Na3AlP2 (Ibam)
functional: r²SCAN+rVV10
volume: 22.0 Å³ per atom
observed: volume = 22.63 Å³/atom (diffraction)

RaAuH3 (P4/mbm)
functional: DFT-r2SCAN
volume: 15.4 Å³ per atom

LaGeTaO6 (P312)
functional: DFT-PBE
volume: 13.6 Å³ per atom

LiAlTe2 (P41212)
functional: r²SCAN+rVV10
volume: 30.7 Å³ per atom

AuSbTe (C2/m)
functional: DFT-PBEsol
volume: 25.3 Å³ per atom

H2SnSr3 (Cmcm)
functional: DFT-r2SCAN
volume: 27.1 Å³ per atom

AgF6KPd (P3m1)
functional: DFT-r2SCAN
volume: 13.4 Å³ per atom

Cl4CuFe (Cmcm)
functional: r²SCAN+rVV10
volume: 20.5 Å³ per atom